Computed values

Task: estimate the r2SCAN result for the (11-20) surface of MnCo5 (space group P-62m).
Answer: surface energy 2.03 J/m²

Q: What does r²SCAN+rVV10 give for MgZn₂Te₃ (space group Cc, No. 9)?
A: The formation energy is -0.68 eV per atom.

Task: estimate the r2SCAN result for the (11-20) surface of Hf2Mn3Ge (space group P63/mmc).
Answer: surface energy 1.86 J/m²

Task: estimate the r2SCAN result for alpha-germanium monotelluride (space group R3m, No. 160).
Answer: formation energy -0.03 eV per atom
In the lab, GeTe (R3m) shows a formation enthalpy of -33.5 kJ/mol.

Task: estimate the r2SCAN result for chalcopyrite ZnGeAs2 (space group I-42d).
Answer: formation energy -0.23 eV per atom
When it is measured, the formation enthalpy is -73.2 kJ/mol.

Task: estimate the HSE06 result for Li2SrBr4 (space group C2/m).
Answer: theoretical band gap 5.79 eV

Task: estimate the r2SCAN result for the (010) surface of Ti2Pd3 (space group Cmcm).
Answer: surface energy 1.68 J/m²

Task: estimate the r2SCAN result for Zr₅Pb₃O (space group P6₃/mcm, No. 193).
Answer: volume 20.5 Å³ per atom

Task: estimate the AFQMC on cohesion (with the RPA's size correction) result for monoclinic magnesium tungsten oxide.
Answer: cohesive energy by AFQMC 6.15 eV per atom and share of the cohesive energy that comes from correlation 44 %

Task: estimate the r2SCAN result for As₄Se₄ (tetraarsenic tetraselenide) (space group P2₁/c, No. 14).
Answer: density 4.36 g/cm³, energy above competing phases -3 meV/atom and cohesive energy 2.82 eV/atom
Measurements on it find a density of 4.811 g/cm³ (monoclinic).

Task: estimate the r²SCAN+rVV10 result for TiGeTe (space group Immm, No. 71).
Answer: shear modulus 56 GPa and Young's modulus 138 GPa

Task: estimate the r2SCAN result for a RhCu₈(4 1 1) slab (space group I4/mmm, No. 139).
Answer: work function 4.65 eV

Task: estimate the r2SCAN result for YTaSi (space group P4/nmm).
Answer: volume 20.7 Å³ per atom

Q: What does r2SCAN give for Ga4SnS7 (space group Pmn21)?
A: The shear modulus is 15 GPa and the Young's modulus is 38 GPa.

Q: What does r²SCAN+U give for KYMnWO₆ (space group P2₁, No. 4)?
A: The shear modulus is 56 GPa and the Young's modulus is 145 GPa.

Q: What does r²SCAN+rVV10 give for CoGa₂ (space group I4/mcm, No. 140)?
A: The volume is 13.9 Å³ per atom.

Q: What does r²SCAN+U give for AgMnAs₂O₇ (space group C2, No. 5)?
A: The theoretical least direct gap is 0.64 eV.

Task: estimate the r2SCAN result for the (041) surface of Sc2Ni2Sn (space group Cmmm) (no spin).
Answer: surface energy 1.35 J/m²

Task: estimate the HSE06 result for Cr₂(PO₄)(P₂O₇) (space group C2/c, No. 15).
Answer: theoretical band gap 0.52 eV

Q: What does diffusion Monte Carlo on cohesion (with LDA's fixed nodes, against r²SCAN+rVV10) give for HCl (hydrogen chloride) (space group Cmc2₁, No. 36)?
A: The correction by diffusion Monte Carlo to the cohesive energy is -0.03 eV per atom.

Task: estimate the r2SCAN result for MnAl₃ (space group I4/mmm, No. 139).
Answer: volume 14.4 Å³ per atom

Q: What does HSE06 give for ramsdellite titania (space group Pnma, No. 62)?
A: The volume is 11.3 Å³ per atom.
Experimentally, it has a volume of 11.43 Å³/atom (diffraction).

Task: estimate the r2SCAN result for a CaAu₃Si(1 0 1) slab (space group P4/nmm, No. 129).
Answer: work function 3.97 eV

Q: What does r²SCAN+U give for Mg4VO5 (space group C2/m)?
A: The density is 4.00 g/cm³ and the energy above competing phases is 4 meV/atom.